DFT results

scandium aluminum oxide (ScAl₃O₆) [C2/c] by r2SCAN meta-GGA → average volume per atom 10.2 Å^3/atom
Pd2TiTl [Fm-3m] by r2SCAN meta-GGA → average volume per atom 16.8 Å^3/atom
HgSnGeAs₂ [Imma] by r2SCAN+rVV10 → average volume per atom 27.2 Å^3/atom
niobium vanadium telluride (Nb₄VTe₄) [P2/m] by r2SCAN meta-GGA → average volume per atom 23.7 Å^3/atom
Mg-Rh compound MgRh₃ [Imm2] by r2SCAN meta-GGA → average volume per atom 14.1 Å^3/atom
Mg9Tc(CN2)10 [P-3m1] by r2SCAN meta-GGA → average volume per atom 10.8 Å^3/atom
neodymium iron telluride (NdFeTe₃) [Pnma] by r2SCAN+rVV10 → average volume per atom 26.6 Å^3/atom
zinc germanium phosphide [P4̄m2] by r2SCAN meta-GGA → average volume per atom 19.9 Å^3/atom; vs measured: ZnGeP2 (I-42d): volume 20.05 Å³/atom (diffraction)